DFT (r2SCAN) run on fluorite-type CoSi₂ finished: atomic volume = 12.6 Å^3/atom; vs lab value: volume = 12.87 Å³/atom (diffraction)
DFT-PBEsol run on ordered Ge₀.₅Si₀.₅O₂ (space group Cmmm), +1% biaxial strain in the (100) plane finished: d_max from Si to its first coordination shell = 1.815 angstrom, ε⊥ (normal to the (100) plane) = -0.355 %
DFT-PBEsol run on NbP (space group I41md), +2.25% biaxial strain in the (001) plane finished: atomic volume = 15.9 Å^3/atom
PBE+D3(BJ) run on 3R-WS₂ (space group R3m), +0.8% uniaxial strain along [11-20] finished: cell parameter a = 3.159 angstrom, c = 18.08 angstrom, calculated density = 7.867 g/cm³, average nearest-neighbour interatomic distance = 2.405 angstrom, shortest W–neighbor distance in the first coordination shell = 2.405 angstrom, d_max from W to its first coordination shell = 2.412 angstrom; vs lab value: unstrained WS2 (3R, R3m): a = 3.162, c = 18.5 Å, density = 7.73 g/cm³